DFT results

| Crystal | Space group | Case | lab value | Functional | Remark | Result |
|---|---|---|---|---|---|---|
| Ge4SSe3 | Pm, No. 6 | Ge_S^{0} center, pure-element reservoirs, 32-atom supercell | - | LDA | doubtful: it includes the strain energy of another functional's geometry | defect formation energy 2.26 eV |
| HfMoN2O2 | C2/m, No. 12 | - | - | r2SCAN+rVV10 | doubtful: it includes the strain energy of another functional's geometry | formation energy -1.85 eV per atom |
| YGa2Sc9N12 | C2/m, No. 12 | - | - | MACE-MPA-0+D3(BJ) (machine-learned potential) | - | K_0 208 GPa |
| (0001) α-quartz GeO2 surface | - | film thickness 5.7 Å | - | PBEsol | - | surface energy γ 1.73 J/m^2 |
| (11-20) In2Al3P4As surface | R3m, No. 160 | film thickness 8.0 Å | - | PBEsol | - | calculated band-gap energy 1.30 eV |
| TlGaTe2 | I4/mcm | - | volume = 30.48 Å³/atom (diffraction) | PBEsol | - | atomic volume 29.5 Å3/atom |
| Be | P63/mmc, No. 194 | - | - | PBEsol | - | density of states within about 0.4 eV of the Fermi energy 0.068 states/eV per atom; Drude plasma energy ħω_p averaged over directions 5.684 eV; in-plane Drude plasma frequency 6.068 eV; free-carrier plasma energy in the c direction 4.827 eV; product of resistivity and electron mean free path, averaged over directions 19.24 10⁻¹⁶ Ω m²; in-plane ρ_0 × λ (⊥ c) 17.39 10⁻¹⁶ Ω m² |
| InGa3As4 | Amm2, No. 38 | V_As^{0} center (next to 4 Ga), periodic cell with 32 atoms | - | r²SCAN | - | average outward movement of the atoms coordinating the defect site 0.004 angstrom; max. displacement of host atoms 0.491 angstrom |
| (101) PtGe4 surface | P4/nbm, No. 125 | film thickness 3.8 Å | - | PBE | doubtful: it includes the strain energy of another functional's geometry | surface energy γ 0.53 J/m^2 |
| (110) beta-NiAl surface | - | film thickness 10.1 Å | - | PBEsol | - | surface energy γ 1.81 J/m^2 |
| Heusler Co2MnGa | Fm-3m, No. 225 | Co_Ga^{0} center, periodic cell with 32 atoms | - | PBEsol | - | average outward movement of the atoms coordinating the defect site -0.057 angstrom; max. displacement of host atoms 0.057 angstrom |
| InBNAs | R3m | (11-20) surface, 3.5 Å film | - | PBEsol | - | surface energy γ 0.72 J/m^2 |